We ran DFT (PBEsol) on Al3 N3 O4 Ta2 in I4̄m2 and found that its V/N is 11.7 A^3/atom. We ran SevenNet-l3i5+D3(BJ) (machine-learned potential) on Al1 In1 N2 in P3m1 and found that its V/N is 13.0 A^3/atom. We ran PBE+D3(BJ) on tantalum diarsenide (TaAs₂) in I4/mmm and found that its V/N is 16.3 A^3/atom. When Cu2 Ga2 S3 Se1 in C2 is calculated with DFT (PBEsol), the V/N is 19.3 A^3/atom. We ran DFT (PBE) on Ir2Ni2SiGe3 in Pm (at 4 GPa) and found that its V/N is 14.3 A^3/atom. When Al1 Ga3 P4 in Amm2 ((001) in-plane biaxial strain of -0.75%) is calculated with GFN1-xTB (tight binding), the V/N is 22.0 A^3/atom. As measured, InSb (F-43m) has a volume of 33.85 Å³/atom (diffraction). We ran DFT (PBEsol) on indium antimonide (InSb) and found that its V/N is 34.7 A^3/atom. Experimentally, ZrO2 (P21/c) has a volume of 11.88 Å³/atom (diffraction). We ran DFT (PBEsol) on m-zirconia and found that its V/N is 11.6 A^3/atom. When Mo2 W5 in Fmmm (uniaxial strain ∥ [010]: +1.2%) is calculated with MACE-MPA-0 (machine-learned potential), the V/N is 16.0 A^3/atom. We ran DFT (PBEsol) on In1 N4 Sc1 Y2 in P2/m ((010) in-plane biaxial strain of -1.5%) and found that its V/N is 12.8 A^3/atom. We ran PET-MAD-S 1.6 (machine-learned potential) on Ba1 Cl2 F2 Mg1 in R3̄m and found that its V/N is 22.3 A^3/atom. When Co8 Ge1 Si3 in Pm is calculated with DFT (PBEsol), the V/N is 10.5 A^3/atom. Experiment gives unstrained CdS (P63mc) a volume of 25.12 Å³/atom (diffraction). We ran PBE+D3 on wurtzite cadmium sulfide in P6₃mc (uniaxial strain ∥ [0001]: +2.4%) and found that its V/N is 25.4 A^3/atom. We ran r2SCAN meta-GGA on Ba2 O6 Sn1 Ti1 in P4/mmm and found that its V/N is 13.5 A^3/atom. We ran MACE-MPA-0 (machine-learned potential) on Al6 Eu1 La1 Ru4 in P6/mmm and found that its V/N is 18.0 A^3/atom. We ran PET-OMat-S (machine-learned potential) on Al1 Co1 Cu1 in P3m1 and found that its V/N is 12.4 A^3/atom. When Hf2TiCrN4 in P2/m (+1% biaxial strain in the (100) plane) is calculated with PET-OMat-S (machine-learned potential), the V/N is 10.6 A^3/atom. When LiPSe2 in Cc is calculated with DFT (PBEsol), the V/N is 20.1 A^3/atom. We ran r2SCAN meta-GGA on titanium orthosilicate (TiSiO₄) in F4̄3m and found that its V/N is 20.5 A^3/atom. In experiments on unstrained YAlO3 (P63/mmc), the volume is 12.34 Å³/atom (diffraction). When yttrium orthoaluminate (YAlO₃) in R3̄c (uniaxial strain ∥ [0001]: +0.5%) is calculated with DFT (PBEsol), the V/N is 10.1 A^3/atom. When HgZnTe2 in R3m is calculated with Stillinger-Weber (force field), the V/N is 30.9 A^3/atom. We ran DFT-LDA on zirconium diselenide (ZrSe₂) in Pca2₁ and found that its V/N is 22.3 A^3/atom. We ran MACE-MPA-0 (machine-learned potential) on As2 Ga1 In1 in Pmn2₁ and found that its V/N is 26.7 A^3/atom. When Ca1 O3 W1 in Pm3̄m (under an applied pressure of 2 GPa) is calculated with PET-OMat-S (machine-learned potential), the V/N is 13.3 A^3/atom. When MgCoF4 in Cmmm is calculated with vdW-DF-cx, the V/N is 11.6 A^3/atom. We ran DFT (PBE) on Co1 O2 S1 Sr1 in P4/mmm and found that its V/N is 14.6 A^3/atom. When O4 Si1 Sn1 in R3̄m is calculated with SevenNet-0 (machine-learned potential), the V/N is 22.9 A^3/atom. As measured, MgTe2 (Pa-3) has a volume of 28.89 Å³/atom (diffraction). When pyrite-type magnesium ditelluride is calculated with DFT-LDA, the V/N is 27.9 A^3/atom. When Co2OS in R3m is calculated with DFT (PBE), the V/N is 11.2 A^3/atom. We ran DFT (PBE) on Fe6 In6 Pr1 in Immm and found that its V/N is 17.8 A^3/atom. Experimentally, Au (Fm-3m) has a volume of 16.88 Å³/atom (293 K, diffraction). When dhcp gold is calculated with DFT (PBE), the V/N is 18.0 A^3/atom. Experiment gives ZrC (Fm-3m) a volume of 12.98 Å³/atom (298 K, diffraction). When rock-salt zirconium carbide is calculated with r2SCAN meta-GGA, the V/N is 13.1 A^3/atom.